Calculated properties

Bi4Sb4SeSTe10 (P1) was studied in PBE (remark: doubtful: it includes the strain energy of another functional's geometry), where its ΔH_f equals -0.15 eV per atom. Within PBE, Ti4AlSi3 (Pm) (remark: doubtful: it includes the strain energy of another functional's geometry) is found to have a ΔH_f of -0.65 eV per atom. Within PET-OMAD-S (machine-learned potential), a sheet of WMoTe4 (Pmn21) (1 layer) (remark: doubtful: it includes the strain energy of another functional's geometry) is found to have a ΔH_f of -0.14 eV per atom. SnSiO4 (Pc) was studied in MACE-MPA-0+D3(BJ) (machine-learned potential), where its ΔH_f equals -2.25 eV per atom. Within PBE+D3(BJ), SnPt2SSe5 (Cm) is found to have a ΔH_f of -0.40 eV per atom. TiHfCN (R3m) was studied in PET-MAD-S 1.6 (machine-learned potential), where its ΔH_f equals -1.57 eV per atom. MgAg3 (I4/mmm) was studied in revPBE+D3(BJ) (remark: doubtful: it includes the strain energy of another functional's geometry), where its ΔH_f equals -0.18 eV per atom. theta-alumina was studied in TPSS (remark: doubtful: it includes the strain energy of another functional's geometry), where its ΔH_f equals -3.11 eV per atom. Experiment gives Al2O3 (α, R-3c) a formation enthalpy of -1669.8 kJ/mol (298 K). Al4As2PSb (Pm) was studied in PET-OMAD-S (machine-learned potential), where its ΔH_f equals -0.36 eV per atom. Within PBE, SrMg2 Laves phase is found to have a ΔH_f of -0.10 eV per atom. In experiments on SrMg2 (P63/mmc), the formation enthalpy is -21.3 kJ/mol (Laves phase). Ta3Nb3P4N2 (C2) was studied in PET-OMAD-S (machine-learned potential), where its ΔH_f equals -0.90 eV per atom. Within PBE, TaPO5 (C2/c) is found to have a ΔH_f of -2.51 eV per atom. Within r2SCAN, MoW3O12 (Im-3m) is found to have a ΔH_f of -2.19 eV per atom. BeGa2Ti3 (P-3m1) was studied in r2SCAN, where its ΔH_f equals -0.30 eV per atom. AlGa2BP4 (P-42m) was studied in SCAN, where its ΔH_f equals -0.39 eV per atom. Within LDA, ZrMoS3Te (P3m1) (remark: doubtful: it includes the strain energy of another functional's geometry) is found to have a ΔH_f of -1.07 eV per atom. Within r2SCAN, SnPb2SiCGe3 (Amm2) (remark: doubtful: it includes the strain energy of another functional's geometry) is found to have a ΔH_f of 0.47 eV per atom. Within PW91, L12 Au3Li (remark: doubtful: it includes the strain energy of another functional's geometry) is found to have a ΔH_f of -0.35 eV per atom. Within PET-OMat-S (machine-learned potential), Ta4Ti2NbVB8 (C2/m) is found to have a ΔH_f of -0.56 eV per atom. Within r2SCAN, LiMoC2 (R-3m) is found to have a ΔH_f of 0.50 eV per atom. Within PBEsol, indium monotelluride (C2/m) is found to have a ΔH_f of -0.27 eV per atom. As measured, InTe (I4/mcm) has a formation enthalpy of -17.2 kcal/mol (298 K). T-phase silver niobate was studied in MACE-MPA-0 (machine-learned potential), where its ΔH_f equals -1.91 eV per atom. ordered ZnS0.5Te0.5 (P3m1) was studied in LDA (remark: doubtful: it includes the strain energy of another functional's geometry), where its ΔH_f equals -0.59 eV per atom. Within PBEsol, YFeNi4 (P-6m2) is found to have a ΔH_f of -0.24 eV per atom. Within PET-OMat-S (machine-learned potential), CsCl-type IrGa is found to have a ΔH_f of -0.38 eV per atom. In the lab, it shows a formation enthalpy of -86.6 kJ/mol (298 K, direct synthesis calorimetry). Within LDA, HfSnSe3Te (Cm) (remark: doubtful: it includes the strain energy of another functional's geometry) is found to have a ΔH_f of -0.69 eV per atom. NbW3S5Te3 (Cm) was studied in PET-OMat-S (machine-learned potential) (remark: doubtful: it includes the strain energy of another functional's geometry), where its ΔH_f equals -0.58 eV per atom. Mg2AuCd (Fm-3m) was studied in PBE+D3(BJ) (remark: doubtful: it includes the strain energy of another functional's geometry), where its ΔH_f equals -0.37 eV per atom. Within MACE-MPA-0 (machine-learned potential), an atomically thin sheet of zirconium ditelluride (P-3m1) (layer number N = 1) (remark: doubtful: it includes the strain energy of another functional's geometry) is found to have a ΔH_f of -0.89 eV per atom. Within BLYP, CdGeBi2 (P-4m2) is found to have a ΔH_f of 0.18 eV per atom. Within PBE, Na3Ag2Cl5 (R-3m) is found to have a ΔH_f of -1.27 eV per atom. Within PBEsol, ordered GeTe0.75Se0.25 (R3m) is found to have a ΔH_f of -0.12 eV per atom.